Calculated properties

When La3Ti2ScO9 (P4/mmm) is calculated with DFT-r2SCAN, the calculated bandgap energy is 0.00 eV.

When Zn₄S₂SeTe (P3m1) is calculated with PBE+D3(BJ), the calculated bandgap energy is 0.45 eV.

When AsI₃ (R3̄) (at 4 GPa) is calculated with DFT-r2SCAN, the calculated bandgap energy is 1.95 eV. Measurements on AsI3 (R-3) at ambient pressure find a band gap of 2.08 eV (293 K, indirect, optical absorption).

We ran DFT-PBEsol on MgO2 (R-3m) and found that its calculated bandgap energy is 2.39 eV. In the lab, MgO2 (Pa-3) shows an optical gap of 4.41 eV (nanostructure, UV-Vis absorption).

We ran LDA (VWN) on GaAs (P4/mmm) and found that its calculated bandgap energy is 0.00 eV. Experimentally, GaAs (F-43m) has a band gap of 1.43 eV (bulk).

When Co₂Ni₃Si₁₀ (Immm) (+0.75% shear strain between [100] and [001]) is calculated with DFT-PBE, the calculated bandgap energy is 0.00 eV.

When TiCr₃Al₂C₂ (P3m1) is calculated with AM05, the calculated bandgap energy is 0.00 eV.

When Ga₂AlP₂As (I4̄m2) is calculated with DFT-r2SCAN, the calculated bandgap energy is 1.75 eV.